Simulation summary

| Compound | Space group | Functional | Remark | Calculated energy band gap [eV] | experiment |
|---|---|---|---|---|---|
| 2H-AuAlO2 | - | r²SCAN | - | 0.99 | - |
| BiGeF7 | P21 | r²SCAN | - | 5.35 | - |
| SrWO4 | P4/nbm | r²SCAN | - | 4.29 | - |
| Pr2Br5 | P21/m | r2SCAN+rVV10 | 4f levels left out | 0.59 | - |
| calcium bismuth tantalate | No. 36 | r²SCAN | - | 3.45 | - |
| Zr6CN2 | P-31m | r²SCAN | - | 0.00 | - |
| Sr2Al2GeO7 | No. 4 | r²SCAN | - | 4.32 | - |
| Nb2SbO7F | No. 65 | r²SCAN | - | 2.16 | - |
| Sr3P2S8 | No. 167 | r2SCAN+rVV10 | - | 3.14 | - |
| BYNO | No. 87 | r²SCAN | - | 3.60 | Ba2YNbO6 (Fm-3m): band gap 3.8 eV (powder, diffuse reflectance) |
| Ba2YO3Cl | No. 129 | r²SCAN | - | 3.90 | - |
| LaHBr2 | No. 194 | r2SCAN+rVV10 | - | 4.19 | - |
| vanadium pentafluoride | No. 62 | r2SCAN+rVV10 | - | 3.27 | - |
| neodymium erbium sulfide NdEr3S6 | No. 11 | r²SCAN | 4f levels left out | 1.33 | - |
| Zn2GeSiP4 | No. 82 | r²SCAN | - | 1.39 | - |
| AlGeP | No. 156 | r²SCAN | - | 1.00 | - |
| Ti8CO4 | P-4m2 | r²SCAN | - | 0.00 | - |
| Sn(AsO4)F | No. 62 | r²SCAN | - | 3.00 | - |
| V2OF5 | No. 1 | r2SCAN+U | - | 1.34 | - |
| silver copper tin fluoride AgCu2SnF8 | No. 12 | r²SCAN | - | 0.00 | - |
| Ag2Pd(SO4)2 | No. 2 | r²SCAN | - | 1.73 | - |
| indium niobium fluoride InNbF5 | No. 74 | r2SCAN+rVV10 | - | 0.67 | - |
| indium chromium chloride In3Cr2Cl9 | No. 194 | r2SCAN+U+rVV10 | - | 1.90 | - |
| β-mercuric chromate | - | r²SCAN | - | 1.76 | - |